First-principles data

1. HgF (I4/mmm): hybrid DFT (HSE06) calculated band gap 2.96 eV
2. wurtzite beryllia: DFT (PBE) calculated band gap 7.39 eV [measured: band gap = 10.6 eV]
3. M'-type yttrium orthotantalate, on the r2SCAN structure: HSE06 with spin-orbit coupling calculated band gap 5.68 eV [measured: band gap = 5.1 eV (powder, absorption edge and luminescence excitation)]
4. GdCd4O10B3 (Cm): DFT (PBEsol) calculated band gap 2.02 eV
5. copper iron disulfide (CuFeS2) (I-42d), on the r2SCAN structure: G₀W₀@r2SCAN+U calculated band gap 1.13 eV [measured: band gap = 0.53 eV (chalcopyrite, 298 K)]
6. perite (BiPbO2Cl), on the r2SCAN structure: LC-ωPBE calculated band gap 7.71 eV [measured: optical gap = 2.45 eV (at an unstated temperature, by diffuse reflectance, on a powder)]
7. orthorhombic Ba2SiO4 (Pnma): DFT (r2SCAN) calculated band gap 5.29 eV
8. rock-salt sodium bromide, on the r2SCAN+rVV10 structure: HSE06 with spin-orbit coupling calculated band gap 5.31 eV [measured: band gap = 7.5 eV (NaCl structure)]